DFT results

When Sn$_3$SeTe$_2$ (C2/c) (at the lattice parameters of Pb$_3$SeTe$_2$) is calculated with DFT-HSE06, the computed band gap is 0.32 eV.
We ran DFT-PBEsol on PrNiGe (P6$_3$/mmc) and found that its net magnetization is 0.56 μB per atom.
We ran HSE06+D3(BJ) on C$_6$Br$_3$Cl$_3$ (C2/c) and found that its computed band gap is 3.69 eV.
When Sc$_5$Co (C2/m) ((001) plane strained biaxially by +1%) is calculated with DFT-r2SCAN, the atomic volume is 21.9 Å^3/atom.
We ran r²SCAN+rVV10 on BaMgAuSi$_2$ (I$\bar{4}$m2) and found that its density of states N(E) averaged over approximately E$_F$ ± 0.2 eV is 0.275 states/eV per atom.
When CoRuCu$_{10}$ (Pm) is calculated with HSEsol (remark: doubtful), the maximum spin magnetic moment on a single atom is 2.289 Bohr magnetons.
We ran DFT-HSE06 on PdSn3P4 (Pmm2) (remark: doubtful: it includes the strain energy of another functional's geometry) and found that its relative energy vs. I$\bar{4}$2m ordering is 69.89 meV/atom.
As measured, unstrained In0.75Ga0.25As (alloy, F-43m) has a band gap of 0.57 eV (12 K, band-to-band photoluminescence peak). When famatinite-type In$_3$GaAs$_4$ (ε_[001] = -1.5%, uniaxial) is calculated with CAM-B3LYP, the computed band gap is 2.57 eV.
Measurements on NbNi3 (Pmmn) find a formation enthalpy of -127.2 kJ/mol (powder, calorimetry). When NbNi$_3$ (Pmmn) is calculated with DFT-HSE06, the ΔH$_f$ is -0.23 eV/atom.
We ran DFT-r2SCAN on HfTa$_3$Nb$_4$ (Cmmm) and found that its density is 12.28 g cm⁻³ and its average nearest-neighbor distance is 2.855 Å.
We ran MACE-MPA-0 (machine-learned potential) on SnGeSi$_2$O$_8$ (Pm) and found that its lowest optical phonon frequency at Γ (imaginary shown as negative) is 152.3 cm^-1.
When NaRhSe$_2$ (R$\bar{3}$m) is calculated with rSCAN (remark: doubtful: it includes the strain energy of another functional's geometry), the ΔH$_f$ is -0.81 eV/atom.
We ran PET-OMat-S (machine-learned potential) on PbHg$_3$Te$_4$ (Amm2) and found that its lowest optical phonon frequency at Γ (imaginary shown as negative) is 15.02 cm^-1.
When Cd$_2$Hg$_3$Se$_5$ (R3m) is calculated with Stillinger-Weber (force field), the atomic volume is 28.0 Å^3/atom.
We ran DFT-PBEsol on AgHSe (Cc) and found that its density is 5.637 g cm⁻³, its average nearest-neighbor distance is 1.865 Å, its length of lattice vector b is 6.817 Å, its cell length c is 5.925 Å and its lattice angle β of the conventional cell is 90.31 °.
When Mn8Sn (I4/mmm) is calculated with DFT-r2SCAN, the atomic volume is 11.6 Å^3/atom.
We ran r²SCAN+rVV10 on In4Ga2N5As (P3m1) and found that its a-axis length is 3.343 Å, its cell length c is 19.72 Å, its density is 6.471 g cm⁻³ and its average nearest-neighbor distance is 2.093 Å.
We ran PET-OMAD-S (machine-learned potential) on Sc3S2 (R-3m) (-3% biaxial strain in the (10-10) plane) and found that its atomic volume is 18.2 Å^3/atom.
When In2GaP2As (Immm) (at 10 GPa) is calculated with DFT-HSE06, the density of states N(E) averaged over approximately E$_F$ ± 0.2 eV is 0.389 states/eV per atom.
When calcium ferrite-type NaTi$_2$O$_4$ is calculated with PBEsol+SOC, the net magnetization is 0.14 μB per atom.
We ran DFT-HSE06 on beta-Ge3N4 (P63/m) (+2.4% shear strain between [1-100] and [11-20]) (remark: doubtful: two programs disagree under PBEsol) and found that its hole eff. mass (directional harmonic avg.) is 6.735 m_0.
We ran DFT-PBEsol on NbCo8 (I4/mmm) and found that its ΔH$_f$ is 0.00 eV/atom.
Experimentally, MgS (Fm-3m) has a formation enthalpy of -346 kJ/mol (298.15 K). We ran RPA@r²SCAN on wurtzite MgS (P6$_3$mc) and found that its ΔH$_f$ is -1.79 eV/atom.
When SnPdTe$_3$Se (P3m1) ((0001) plane strained biaxially by +0.75%) is calculated with DFT-PBEsol, the density of states N(E) averaged over approximately E$_F$ ± 0.2 eV is 0.453 states/eV per atom, the energy relative to the unstrained structure is 0.755 meV/atom and the avg. in-plane stress (+ = tension) is 0.605 GPa.
When K$_5$AuBi$_2$ (R$\bar{3}$m) is calculated with revM11, the computed minimum direct band gap is 4.612 eV.
When FeIr$_9$Cu$_2$ (P4/mmm) is calculated with PET-OMat-S (machine-learned potential), the compression modulus is 273 GPa.
We ran DFT-PBEsol on Cd$_3$Pb$_3$S$_2$Se$_4$ (P3m1) and found that its ΔH$_f$ is -0.42 eV/atom.
We ran DFT (LDA) on RbKBrI (P4/mmm) (+0.8% biaxial strain in the (110) plane) and found that its atomic volume is 39.8 Å^3/atom.
We ran DFT-HSE06 on Tm$_3$PbC (Pm$\bar{3}$m) and found that its density of states N(E) averaged over approximately E$_F$ ± 0.2 eV is 0.392 states/eV per atom, its degree of spin polarisation around E$_F$ is -7.79 % and its maximum spin magnetic moment on a single atom is 1.983 Bohr magnetons.
We ran TM on YGeNO$_2$ (Imma) and found that its CBM effective mass is 0.68 m_0.
We ran PET-OMAD-S+D3(BJ) (machine-learned potential) on C$_{12}$H$_{12}$CrO$_6$ (R3) and found that its lowest optical phonon frequency at Γ (imaginary shown as negative) is 51.49 cm^-1.
We ran DFT-PBEsol on Rb$_5$RhSO$_2$ (P4/mmm) and found that its Voigt–Reuss–Hill shear modulus is 10.58 GPa, its E$_{Hill}$ is 27.59 GPa, its elastic stiffness constant C$_{11}$ is 42.85 GPa, its elastic stiffness constant C$_{12}$ is 6.86 GPa, its elastic stiffness constant C$_{13}$ is 12.93 GPa and its elastic stiffness constant C$_{33}$ is 65.96 GPa.